Task: estimate the r²SCAN result for Li<sub>4</sub>(PO<sub>4</sub>)F in P2<sub>1</sub>.
Answer: net spin moment 0.00 μ_B/atom

Q: What does r²SCAN give for TlAgF<sub>6</sub> in P-1?
A: The net spin moment is 0.00 μ_B/atom.

Q: What does r²SCAN give for BaAgF<sub>4</sub> in Cmc2<sub>1</sub>?
A: The net spin moment is 0.00 μ_B/atom.

Task: estimate the r²SCAN+D4 result for beta-AgI in P6<sub>3</sub>mc.
Answer: crystal density 5.58 g/cm3 and energy above the lowest-energy combination of other phases 9 meV atom⁻¹
In the lab, AgI (P63mc) shows a density of 5.67 g/cm³ (β, wurtzite).

Q: What does r²SCAN+rVV10 give for BiInTe<sub>3</sub> in R3m?
A: The E<sub>form</sub> is -0.31 eV per atom.

Q: What does HSE06 give for B1 CsCl?
A: The calculated direct band gap is 6.31 eV.
When CsCl (Pm-3m) is measured, the band gap is 8.3 eV.

Q: What does r²SCAN give for SrCoTeO<sub>6</sub> in P312?
A: The E<sub>form</sub> is -1.70 eV per atom.

Q: What does r²SCAN+U give for orthorhombic YFeO3 in Pnma?
A: The bulk modulus B<sub>0</sub> is 193 GPa.

Task: estimate the PBE result for ErPdSn<sub>2</sub> in Cmcm.
Answer: E<sub>form</sub> -0.65 eV per atom

Q: What does r²SCAN give for Mn<sub>3</sub>NbO<sub>6</sub> in P1?
A: The E<sub>form</sub> is -2.33 eV per atom.

Q: What does DD-RSH-CAM with spin-orbit coupling give for Ca<sub>3</sub>(CN<sub>2</sub>)Te<sub>2</sub> in C2/m?
A: The calculated energy by which the lowest direct gap exceeds the band gap with the DD-RSH-CAM functional is 0.38 eV.

Task: estimate the HSE06 result for orthorhombic NaBF<sub>4</sub>.
Answer: atomic volume 12.3 A^3/atom
When NaBF4 (Cmcm) is measured, the volume is 12.11 Å³/atom (diffraction).

Task: estimate the r²SCAN+rVV10 result for Bi2AlSe2BrCl4 in P-1.
Answer: net spin moment 0.00 μ_B/atom

Task: estimate the r²SCAN result for YAu<sub>2</sub>Si<sub>2</sub> in I4/mmm (NSP calculation).
Answer: bulk modulus B<sub>0</sub> 127 GPa

Task: estimate the HSE06 result for Li<sub>3</sub>Y<sub>2</sub>As<sub>2</sub>P in R-3m.
Answer: calculated energy gap 0.09 eV

Task: estimate the PBEsol result for MnVO<sub>3</sub>F<sub>3</sub> in R3.
Answer: maximum atomic magnetic moment μ<sub>max</sub> 2.15 Bohr magnetons, magnetic polarization J 0.00 T and lowest energy among non-FM spin configurations, referenced to FM -24 meV per magnetic atom